Simulation summary

hexagonal diamond Si (P6<sub>3</sub>/mmc, hexagonal)
functional: PBEsol
lattice constant a: 3.830 Å
lattice constant c: 6.332 Å
density: 2.319 g/cm³
mean distance to the nearest neighbour: 2.351 Å
shortest distance between two atoms other than H: 2.351 Å
observed: a = 3.8, c = 6.28 Å (Si(IV), hexagonal hP4, 293 K, metastable phase); Si (phase not stated): density 2.33 g/cm³ (p+ diffused layer)

CoZnAsBr (R3m, rhombohedral)
functional: PBEsol
lattice constant a: 3.499 Å
lattice constant c: 22.10 Å
density: 5.937 g/cm³
mean distance to the nearest neighbour: 2.313 Å
shortest distance between two atoms: 2.244 Å

TaV2N3 (P-6m2), O substituting for N (next to 6 V), 8.33% O
functional: LDA
lattice constant a: 2.786 Å
lattice constant c: 8.077 Å
mean distance from the doped site to its 6 nearest neighbours: 2.081 Å
change in volume per atom: 0.170 %

In<sub>3</sub>AlP<sub>3</sub>As (Pm, monoclinic)
functional: PBE
lattice constant a: 6.820 Å
lattice constant b: 4.164 Å
lattice constant c: 7.192 Å

ReO3-type WO<sub>3</sub>, F substituting for O, substitution level 1/24
functional: PBEsol
lattice constant a: 3.812 Å
mean distance from the doped site to its 2 nearest neighbours: 1.997 Å
change in volume per atom: 0.325 %

lithium silver oxide LiAg<sub>3</sub>O<sub>2</sub> (Ibam, orthorhombic)
functional: PBEsol
lattice constant a: 5.921 Å
lattice constant b: 9.800 Å
lattice constant c: 5.638 Å
observed: a = 5.974, b = 9.945, c = 5.694 Å (diffraction, on the paper's own axes)

hafnium niobium nitride HfNbN<sub>2</sub> (P-6m2, hexagonal)
functional: r2SCAN
lattice constant a: 3.042 Å
lattice constant c: 5.545 Å
density: 11.19 g/cm³
mean distance to the nearest neighbour: 2.226 Å
mean distance from Hf to its 6 nearest neighbours: 2.261 Å

GeSi<sub>7</sub> (R3m, rhombohedral)
functional: PBEsol
lattice constant a: 3.861 Å
lattice constant c: 37.78 Å